Computed values

MACE-MPA-0 (machine-learned potential) gives Hg6O7Si2 [C2/m] a mean atomic volume of 18.3 Å³ per atom. In the lab, it shows a volume of 16.74 Å³/atom (diffraction).
LDA gives BiLi2S4Sb [Pmma] a mean atomic volume of 20.3 Å³ per atom.
PBE gives NiPdPt2Si4 [Pm] (P = 10 GPa) a mean atomic volume of 13.8 Å³ per atom.
PBEsol gives Li4BaN2 [I41/amd] a mean atomic volume of 14.6 Å³ per atom.
PET-OMAD-S (machine-learned potential) predicts that Hf2O6Zr [Immm] (P = 3 GPa) has a mean atomic volume of 10.5 Å³ per atom.
PBE predicts that ordered Zn0.5Cd0.5SnO3 [R3] ([0001] axis strained uniaxially by +3.6%) has a mean atomic volume of 13.0 Å³ per atom.
MACE-MPA-0 (machine-learned potential) gives CO6Sn2 [C222] (remark: doubtful: it relaxed to a cell whose proportions differ from the given one's by over 8%) a mean atomic volume of 16.8 Å³ per atom.
PBE+D3(BJ) gives As4S3Te3 [C2/m] a mean atomic volume of 24.0 Å³ per atom.
LDA gives Ge7Se6Te [C2/m] (at 3 GPa) a mean atomic volume of 20.8 Å³ per atom.
PBEsol gives Al3In3N5P [P3m1] a mean atomic volume of 14.4 Å³ per atom.
PBE+U predicts that IrMn2Na3O6 [C2/m] has a mean atomic volume of 11.6 Å³ per atom.
PBE gives YIn3N4 [C2/m] a mean atomic volume of 13.5 Å³ per atom.
WC predicts that barium triselenide [P-421m] (biaxially strained by +2.25% in the (001) plane) has a mean atomic volume of 27.9 Å³ per atom. As measured, unstrained BaSe3 (P-421m) has a volume of 28.15 Å³/atom (diffraction).
SevenNet-l3i5 (machine-learned potential) predicts that ordered Sc0.75Ga0.25N [Cmmm] has a mean atomic volume of 11.2 Å³ per atom.
r2SCAN gives TiSiC2 [P63mc] a mean atomic volume of 11.7 Å³ per atom.
RPBE predicts that CuAu-ordered Ga0.5Al0.5N (biaxially strained by +1% in the (001) plane) has a mean atomic volume of 11.6 Å³ per atom.